Calculated properties

WC predicts that the (0 0 1) Ga₄Ni₃ surface (C2/m, #12) (slab thickness = 9.3 Å) has a density of states within about 0.2 eV of the Fermi level of 0.542 states/eV per atom.

DFT (PBE) gives NaYF4 (R-3m) (remark: doubtful: it includes the strain energy of another functional's geometry) a formation energy of -3.6 eV per atom. Measurements on NaYF4 (alloy, P-6) find a formation enthalpy of -2311 kJ/mol, or -3.992 eV/atom (298 K, oxide melt solution calorimetry).

DFT (PBEsol) predicts that substitutional Ba on the Cs site in ordered Cs₀.₂₅Rb₀.₇₅ (Fm3̄m, #225) (substitution level 1/8) has a density of states within about 0.4 eV of the Fermi level of 0.992 states/eV per atom.

rSCAN gives W4Mo3N7 (P-6m2) a density of states within about 0.4 eV of the Fermi level of 0.543 states/eV per atom.

DFT (r2SCAN) gives the (0001) corundum-type In₂O₃ surface (R3̄c, #167) (slab thickness = 12.3 Å) a surface energy of 1.4 J/m².

DFT (r2SCAN) gives AlGa₂BP₄ (Pm, #6) a formation energy of -0.4 eV per atom.

DFT (PBEsol) gives AgSbO3 (Fd-3m) a lattice constant a of 10.29 Å. In the lab, AgSbO3 (Fd-3m) shows a = 10.23 Å (cubic).

DFT (PBEsol) predicts that the (1 0 1) Cu₂GeSe₄ surface (I4̄2m, #121) (slab thickness = 4.8 Å) has a density of states within about 0.2 eV of the Fermi level of 0.897 states/eV per atom.

DFT (PBEsol) predicts that VScSi₂S₂ (P4mm, #99) has a lattice constant a of 3.418 Å, a lattice constant c of 7.669 Å, a density of 4.006 g/cm³, a mean distance to the nearest neighbour of 2.504 Å and a mean distance from Sc to its 9 nearest neighbours of 2.702 Å.

MACE-MPA-0 (machine-learned potential) gives the (101̄0) MoW₂ surface (P3̄m1, #164) (slab thickness = 11.5 Å) a surface energy of 3.6 J/m².

DFT (PBEsol) predicts that a neutral N vacancy (site 3 of 4) in Sc6InN7 (R-3m) (42-atom cell, from the pure elements) has a formation energy of 3.5 eV.

DFT (PBEsol) gives a neutral Sn-site vacancy (site 1 of 3) in ordered Sn₀.₇₅Ge₀.₂₅O₂ (Pmmm, #47) (24-atom cell, μ_i = μ_i(pure element)) a formation energy of 11.7 eV.